Simulation summary

Task: estimate the PBEsol result for VP2O7 (P21/c, monoclinic) (-1.6% isotropic strain within the (001) plane).
Answer: maximum local spin moment 0.802 μB, strain energy 2.722 meV/atom and mean in-plane stress (negative in compression) -2.008 GPa

Q: What does PBE give for Mn7Zn5B3 (Pmma)?
A: The cell length a is 11.09 Å, the unit-cell edge length b is 2.791 Å and the unit-cell edge length c is 11.04 Å.

Task: estimate the LDA result for rock-salt ZrN (Fm-3m).
Answer: volume per atom 12 A^3/atom
Measurements on it find a volume of 11.99 Å³/atom (diffraction).

Task: estimate the r2SCAN result for AgBiO2 (R-3m, rhombohedral) (remark: doubtful: it includes the strain energy of another functional's geometry).
Answer: ΔEf -0.8 eV atom⁻¹